Simulation summary

HfSi2PoO8 (I-4) was studied in DFT (r2SCAN), where its volume equals 10.4 Å³/atom.
Within r²SCAN+U, trigonal Fe1 Mn1 O6 Sr2 (P3m1) is found to have a volume of 11.8 Å³/atom.
Within DFT (r2SCAN), water ice X is found to have a volume of 4.1 Å³/atom. As measured, H2O (R-3) has a volume of 8.45 Å³/atom (diffraction).
Within DFT (r2SCAN), cubic Ca2 Pd1 Tl1 (Fm-3m) is found to have a volume of 24.9 Å³/atom.
tetragonal Si1 Te1 Ti1 (P4/nmm) was studied in r²SCAN+D4, where its volume equals 20.3 Å³/atom.
tetragonal calcium bromide chloride (P4/nmm) was studied in DFT (r2SCAN), where its volume equals 30.9 Å³/atom.
Within DFT (r2SCAN), beta-copper iodide (P6_3mc) is found to have a volume of 27.3 Å³/atom. In experiments on CuI (P63mc), the volume is 28.51 Å³/atom (diffraction).
cubic Ac1 Co1 O3 (Pm-3m) was studied in r²SCAN+U, where its volume equals 12.1 Å³/atom.